First-principles data

[HSE] perovskite GaYO3 (space group Pnma, No. 62), P(O) (4-fold site), 1 in 24: computed largest energy gap near the Fermi level = 2.041 eV, computed E_LUMO − E_HOMO = 2.041 eV, M_tot per cell = 1 Bohr magnetons, maximum spin magnetic moment on a single atom = 0.419 Bohr magnetons
[r2SCAN+D4] Sr2AuSb (strontium gold antimonide) (space group Fm-3m, No. 225): computed largest energy gap near the Fermi level = 0.832 eV, computed E_LUMO − E_HOMO = 0.832 eV
[r2SCAN50] Ba2CaMoO6 (barium calcium molybdenum oxide) (space group C2/m, No. 12): computed largest energy gap near the Fermi level = 6.686 eV, computed E_LUMO − E_HOMO = 6.686 eV
[HSE] Zr2NiS4 (zirconium nickel sulfide) (space group Cm, No. 8), neutral Zr(Ni), 35-atom cell: computed largest energy gap near the Fermi level = 0.310 eV, computed E_LUMO − E_HOMO = 0.176 eV
[r2SCAN+D3(BJ)-ATM] NaBe4As3 (space group P4/mmm): computed largest energy gap near the Fermi level = 0.518 eV, computed E_LUMO − E_HOMO = 0.518 eV
[HISS] FrRbSb3 (space group Fmmm), Sn substituting for Sb (site 1 of 2), 1 in 18: computed largest energy gap near the Fermi level = 0.330 eV, computed E_LUMO − E_HOMO = 0.194 eV, M_tot per cell = 1 Bohr magnetons, maximum spin magnetic moment on a single atom = 0.174 Bohr magnetons
[HSE] K2MgH4Cr2O10 (space group P-1), W substituting for Cr, 1 in 6: computed largest energy gap near the Fermi level = 4.507 eV, computed E_LUMO − E_HOMO = 4.507 eV
[r²SCAN] Sr3YRhO6 (strontium yttrium rhodium oxide) (space group R-3c, No. 167), Gd(Y), 1 in 4: computed largest energy gap near the Fermi level = 2.599 eV, computed E_LUMO − E_HOMO = 2.599 eV
[HISS] In5GaN6 (indium gallium nitride) (space group Cm, No. 8), neutral Vac(In) (site 3 of 5), 36-atom cell: computed largest energy gap near the Fermi level = 1.393 eV, computed E_LUMO − E_HOMO = 1.393 eV, M_tot per cell = 3 Bohr magnetons, maximum spin magnetic moment on a single atom = 0.773 Bohr magnetons
[HSE] wolframite-type InVO4 (space group P2/c), Pb substituting for In, 1 in 4: computed largest energy gap near the Fermi level = 1.574 eV, computed E_LUMO − E_HOMO = 0.000 eV
[HSE] Ga7P2As5 (space group I-4m2, No. 119), neutral Vac(P), 28-atom cell: computed largest energy gap near the Fermi level = 0.325 eV, computed E_LUMO − E_HOMO = 0.000 eV
[HSE] ordered Sn0.3125Ge0.625Si0.0625 (space group P3m1, No. 156): computed largest energy gap near the Fermi level = 0.357 eV, computed E_LUMO − E_HOMO = 0.357 eV
[HSE] PbSi2C3 (space group P3m1, No. 156), B(C) (site 4 of 6), 5.56% B: computed largest energy gap near the Fermi level = 1.257 eV, computed E_LUMO − E_HOMO = 0.000 eV
[DD-r2SCANH] SiO2 (space group P212121, No. 19), Be(Si) (site 2 of 2), 6.25% Be: computed largest energy gap near the Fermi level = 4.612 eV, computed E_LUMO − E_HOMO = 4.005 eV, M_tot per cell = 2 Bohr magnetons, maximum spin magnetic moment on a single atom = 0.441 Bohr magnetons; vs experimental value: undoped SiO2 (P3221): optical gap = 9.65 eV (low-loss EELS onset)
[GGA-PBEsol] MnAlF5 (manganese aluminum fluoride) (space group Cmcm, No. 63), Ge(Al), 1 in 6 (remark: doubtful: the run may have ended in a false, metastable or unconverged electronic or spin state): computed largest energy gap near the Fermi level = 1.439 eV, computed E_LUMO − E_HOMO = 0.343 eV
[CAM-B3LYP] Ca3SiO (space group Imma, No. 74), Cd(Ca) (11-fold site), 1 in 18: computed largest energy gap near the Fermi level = 2.567 eV, computed E_LUMO − E_HOMO = 2.567 eV; vs experimental value: undoped Ca3SiO (Imma): band gap = 0.87 eV (powder, diffuse reflectance)
[HSE] IrPTe (space group Pbca, No. 61), Sn(P), 1 in 8: computed largest energy gap near the Fermi level = 1.109 eV, computed E_LUMO − E_HOMO = 0.000 eV
[DD-r2SCANH] Mg2Mo3O8 (magnesium molybdenum oxide) (space group P63mc, No. 186), Mn(Mo), 1 in 6 (remark: doubtful: a label or description may not fit the structure that was computed): computed largest energy gap near the Fermi level = 1.757 eV, computed E_LUMO − E_HOMO = 1.757 eV, M_tot per cell = 1 Bohr magnetons, maximum spin magnetic moment on a single atom = 2.360 Bohr magnetons
[HSE] Cd5HgS4Te2 (space group P1), neutral Te vacancy (next to 3 Cd and 1 Hg), 24-atom cell: computed largest energy gap near the Fermi level = 1.590 eV, computed E_LUMO − E_HOMO = 1.590 eV
[HISS] GeS, 2D sheet: computed largest energy gap near the Fermi level = 3.601 eV, computed E_LUMO − E_HOMO = 3.601 eV
[MS2] LaCaPTe (space group R3m, No. 160), neutral Vac(La), 28-atom cell (remark: doubtful: the moment doesn't fit the electron count, so bands are partly filled on this k-mesh): computed largest energy gap near the Fermi level = 0.745 eV, computed E_LUMO − E_HOMO = 0.000 eV
[r2SCAN+D3(BJ)-ATM] YSc5InN7 (space group Cm): computed largest energy gap near the Fermi level = 0.947 eV, computed E_LUMO − E_HOMO = 0.947 eV
[HISS] Ga5Al2N7 (space group Imm2), As substituting for N (site 4 of 4), 2.86% As: computed largest energy gap near the Fermi level = 3.707 eV, computed E_LUMO − E_HOMO = 3.707 eV
[RS-DDH] chalcopyrite GaAgS2 (space group I-42d, No. 122), Te(Ag), 25% Te (remark: doubtful): computed largest energy gap near the Fermi level = 0.790 eV; vs experimental value: undoped GaAgS2 (chalcopyrite, I-42d): band gap = 2.64 eV